| formula | space group | system | measured | functional | remark | result |
|---|---|---|---|---|---|---|
| cubic Hg4TeSe3 | P-43m | biaxially strained by +3% in the (001) plane | - | PET-OMat-S (machine-learned potential) | - | energy relative to the unstrained cell 6.450 meV/atom; mean in-plane stress, positive in tension 0.976 GPa |
| rocksalt erbium monosulfide | - | -1.2% uniaxial strain parallel to [001] | unstrained ErS (Fm-3m): volume = 20.15 Å³/atom (diffraction) | MACE-MPA-0 (machine-learned potential) | not the ground state | volume 20.2 Å³/atom |
| anatase titanium dioxide | - | shear strain of +3% between the [100] and [001] directions | unstrained TiO2 (anatase, I41/amd): smallest direct gap = 3.98 eV (experiment quoted from earlier work) | PBE0 | - | calculated smallest direct gap 4.731 eV |
| monoclinic HfSSe | C2/m | shear strain of +2.25% between the [010] and [001] directions | - | RPBE | - | hole mass (harmonic mean over directions) 0.268 m_e |
| tetragonal Fe-Pd compound Fe3Pd2 | P4/mmm | - | - | SevenNet-l3i5 (machine-learned potential) | - | shear modulus (Hill average) 49.83 GPa; Young's modulus (Hill average) 137.8 GPa; elastic constant C11 265.0 GPa; elastic constant C12 125.5 GPa; elastic constant C13 181.7 GPa; elastic constant C33 287.6 GPa |
| cubic nickel gallium boride (Ni21Ga2B6) | Fm-3m | - | - | DFT-PBE | - | net moment 0.00 μB/atom |
| trigonal MgHg2S2Se | P3m1 | - | - | SevenNet-0 (machine-learned potential) | - | elastic constant C44 7.60 GPa |
| monoclinic SnSi5N8 | Pm | - | - | PET-OMat-S+D3(BJ) (machine-learned potential) | - | shear modulus (Hill average) 85.34 GPa; Young's modulus (Hill average) 219.2 GPa; Poisson's ratio (Hill average) 0.284; Vickers hardness (empirical estimate) 12.89 GPa; longitudinal speed of sound in a polycrystal 8.519 km/s; transverse speed of sound in a polycrystal 4.678 km/s |
| tetragonal scandium aluminate | I4/mcm | - | ScAlO3 (Pnma): volume = 9.30 Å³/atom (293 K, diffraction) | DFT-PBE | - | volume 9.6 Å³/atom |
| orthorhombic Mg2SnSiN4 | Aem2 | - | - | DFT (LDA) | doubtful: the cell isn't fully relaxed | mean electron mass 0.27 m_e |
| orthorhombic cadmium antimonide | Pbca | biaxially strained by +1.5% in the (001) plane | - | DFT (LDA) | - | longest distance from Cd to its first shell of neighbours 3.081 Å; strain normal to the (001) plane -1.319 % |
| lead bromide | - | atomically thin sheet | - | DFT-PBEsol | - | ionization energy 6.92 eV |